According to r²SCAN, HfZr3Se8 (P-4m2) has a calculated smallest direct gap of 0.725 eV.
At the HSE06@PBE level, Mg3Zn2CdS3Se3 (P31m) shows a calculated smallest direct gap of 2.764 eV.
At the PBEsol level, Ga3AlN4 (C2/m) (constrained to the Sc3AlN4 lattice) shows a calculated smallest direct gap of 0.462 eV. As measured, Ga3AlN4 (alloy, P63mc) has a band gap of 3.95 eV (film, 106 nm, 300 K, spectroscopic ellipsometry).
According to PBEsol, KLaZr2O6 (Pmm2) has a calculated smallest direct gap of 3.433 eV.
According to HSE06, HfZrTiSiO8 (P2) has a calculated smallest direct gap of 4.269 eV.
According to MS2, Si3GeO8 (C2/m) has a calculated smallest direct gap of 4.468 eV.
According to GW (G0W0@LDA), K2S (P63/mmc) has a calculated smallest direct gap of 3.995 eV.
According to HSE06@PBE, Zn2SnGeO6 (R3) (+2.25% biaxial (0001) strain at constant perpendicular cell length) has a calculated smallest direct gap of 3.417 eV.
At the GW (G0W0@PBE) level, hexagonal La2O3 (P-3m1) shows a calculated smallest direct gap of 5.318 eV. Experiment gives La2O3 (C-form, Ia-3) an optical gap of 5.6 eV (film, onset of strong absorption, UV absorption edge).
According to PBE, tetragonal TlS (I4/mcm) (at 2 GPa) has a calculated smallest direct gap of 0.827 eV. Experimentally, TlS (TlS II, α-NaFeO2 type, R-3m) has an optical gap of 1.0 eV (298 K, metastable high-pressure phase, measured at ambient pressure; approximate, ±0.1 eV, optical absorption).
At the HSE06@PBE level, Ga3AlP4 (Cm) shows a calculated smallest direct gap of 2.313 eV.
According to TASK, Ba2TiSnO6 (Fm-3m) has a calculated smallest direct gap of 3.903 eV.
At the optB88-vdW level, beta-PbO (Pbcm) (Pbcm starting structure) shows a calculated smallest direct gap of 1.963 eV. As measured, PbO (P4/nmm) has a smallest direct gap of 2.84 eV (300 K, optical absorption).
At the HSE06@PBE level, Mg2CdZn3O6 (Cm) (uniaxial strain ∥ [001]: -2.25%) shows a calculated smallest direct gap of 2.834 eV.
At the PBEsol0 level, AuAsP2O7 (C2) shows a calculated smallest direct gap of 4.819 eV.
According to HSE06, Al2NP (P3m1) has a calculated smallest direct gap of 0.529 eV.
According to HSE06@PBE, gamma-AlH3 (uniaxial [100] strain of +2%, laterally clamped) has a calculated smallest direct gap of 4.387 eV. As measured, unstrained AlH3 (R-3c) has an optical gap of 3.72 eV (powder, UV-vis diffuse reflectance absorption edge).
According to HSE06, W2MoSi6 (C222) (+3% biaxial strain in the (001) plane) has a calculated smallest direct gap of 0.677 eV.
At the LDA level, MgCdS2 (R-3m) (+1.5% biaxial strain in the (0001) plane, other dimensions held) shows a calculated smallest direct gap of 1.302 eV.
At the r²SCAN level, La2WO6 (I-42m) shows a calculated smallest direct gap of 4.548 eV.
According to PBE0@PBE, Sn2Ge2SeS2Te (Pm) (+1.6% uniaxial strain along [001]) has a calculated smallest direct gap of 1.583 eV.
According to HSE06, SnZnO2 (Pm) (at 1.5 GPa) has a calculated smallest direct gap of 0.938 eV.
According to PBEsol, an isolated sheet of SnO (ε = +4% along the shortest lattice translation, zero transverse strain) has a calculated smallest direct gap of 2.814 eV.
At the PBEsol level, Mg3Hf2O7 (Cmc21) (constrained to the Mg3Ti2O7 lattice) shows a calculated smallest direct gap of 5.087 eV.